{"formula": "Sc2InGaO6", "sg": "P-3m1", "xc": "GW (G0W0@PBE)", "calculated smallest direct gap [eV]": 3.460}
{"formula": "Sb2Se3", "case": "two-dimensional crystal", "xc": "HSE06@PBE", "calculated smallest direct gap [eV]": 1.253}
{"formula": "t-HfO2", "case": "pressurized to 5 GPa", "experimental value": "HfO2 (monoclinic, P21/c) at ambient pressure: smallest direct gap = 5.61 eV (powder, 300 K, diffuse reflectance)", "xc": "GW (G0W0@PBE)", "calculated smallest direct gap [eV]": 6.221}
{"formula": "Cs2InBiBrCl5", "sg": "I4mm", "case": "-1.5% uniaxial strain along [001]", "xc": "PBE", "calculated smallest direct gap [eV]": 1.332}